crystal & space group & system & theory & result & experimental value \\
\hline
LaScO$_3$ & P3m1 & - & PBE & V/N 14.2 Å³ per atom & LaScO3 (Pnma): volume = 13.31 Å³/atom (diffraction) \\
Si$_2$GeSn & Pmm2 & (001) plane strained biaxially by -2.4%, remaining dimensions unchanged & PBEsol & total energy per atom referenced to zero strain 14.85 meV atom⁻¹; average of the two in-plane principal stresses (tension taken as positive) -4.266 GPa & - \\
ZrCo2 & Fd-3m & - & r2SCAN & V/N 13.3 Å³ per atom & volume = 13.89 Å³/atom (diffraction) \\
tetragonal CsAuBr₃ perovskite & I4/mmm & - & r2SCAN & V/N 35.0 Å³ per atom & - \\